| formula | space group | case | lab value | theory | volume [Å³/atom] |
|---|---|---|---|---|---|
| VO | No. 36 | - | VO (Fm-3m): volume 8.57 Å³/atom (diffraction) | r2SCAN+U+rVV10 | 10 |
| AcGeO$_{2}$N | No. 4 | - | - | DFT-r2SCAN | 16 |
| CdBe3Te4 | I-42m | - | - | r2SCAN+rVV10 | 25 |
| LiCdVF$_{6}$ | No. 163 | - | - | r2SCAN+rVV10 | 12 |
| K2MnWO6 | Fm-3m | - | - | DFT-r2SCAN | 11 |
| Cs$_{2}$AgBiF$_{6}$ | No. 225 | - | - | r2SCAN+rVV10 | 20 |
| L10 FePd | No. 123 | - | - | DFT-r2SCAN | 14 |
| MnCN2 | P63/mmc | - | - | DFT-r2SCAN | 11 |
| CaMg$_{4}$ZnP$_{4}$ | No. 156 | - | - | DFT-r2SCAN | 20 |
| GdFeB$_{4}$ | No. 65 | - | - | DFT-r2SCAN | 10 |
| RbTlF$_{3}$ | No. 225 | - | - | DFT-r2SCAN | 21 |
| CaCu$_{2}$O$_{3}$ | No. 59 | - | - | DFT-PBE | 13 |
| alpha-Sr2VO4 | I4/mmm | - | volume 13.22 Å³/atom (diffraction) | r2SCAN+U+rVV10 | 13 |
| Rb$_{2}$PtSe$_{2}$ | No. 71 | - | - | r2SCAN+rVV10 | 29 |
| KIrGe$_{4}$ | No. 140 | - | - | DFT-r2SCAN | 23 |
| MgCu$_{2}$Be$_{3}$ | No. 160 | - | - | DFT-r2SCAN | 11 |
| La$_{2}$CoGeSb | No. 129 | - | - | DFT-r2SCAN | 28 |
| Ac$_{2}$Cu$_{2}$O$_{5}$ | No. 127 | - | - | DFT-r2SCAN | 13 |
| AgSbBr$_{4}$ | No. 10 | - | - | r2SCAN+rVV10 | 30 |
| Hf$_{4}$WOsSb$_{2}$ | No. 140 | spin-paired calculation | - | DFT-PBE | 20 |
| Sc3Ti2Si3 | P63/mcm | - | - | DFT-PBE | 18 |
| LiEuInS$_{3}$ | No. 63 | - | - | r2SCAN+rVV10 | 22 |
| TlAgTe | No. 62 | - | volume 27.63 Å³/atom (diffraction) | DFT-r2SCAN | 28 |
| Ba$_{3}$PbBr$_{8}$ | No. 221 | - | - | r2SCAN+rVV10 | 36 |
| BaSiAs$_{2}$ | No. 122 | - | - | r2SCAN+rVV10 | 27 |
| Ba$_{2}$Pd$_{6}$Cd$_{11}$ | No. 166 | - | - | DFT-r2SCAN | 21 |
| Ag$_{2}$HgGeTe$_{4}$ | No. 121 | - | - | DFT-r2SCAN | 32 |
| LiEuF$_{3}$ | No. 194 | - | - | r2SCAN+rVV10 | 15 |
| SrMgSi2N4 | P-62c | - | - | DFT-r2SCAN | 14 |
| Mo$_{2}$Ni$_{7}$Zn | No. 12 | - | - | DFT-PBE | 12 |
| NaCo4S5 | R-3m | - | - | DFT-r2SCAN | 16 |
| Cs$_{2}$Pt | No. 62 | - | - | DFT-PBE | 42 |